Simulation summary

Formula & Space group & Case & Theory & Calculated smallest direct gap [eV] & experimental value \\
\hline
Cu2HgBr4 & I-42m & - & GFN1-xTB (tight binding) & 2.489 & - \\
Mg2CdZn3O6 & Cm & - & HSE06@PBE & 2.540 & - \\
AlB5N3Sb3 & C2 & - & HSE06@PBE & 1.450 & - \\
In2PAs & P3m1 & - & B3LYP & 0.762 & - \\
LiH & Fm-3m & +3% uniaxial strain along [110] & HSE06@PBE & 3.956 & - \\
tetragonal lead titanate & P4mm & under an applied pressure of 8 GPa & r2SCAN meta-GGA & 2.102 & - \\
tellurium-I & - & - & HSE06@PBE & 0.583 & band gap 0.33 eV \\
Sn3SiC4 & P-43m & - & GW (G0W0 from PBE) & 2.269 & - \\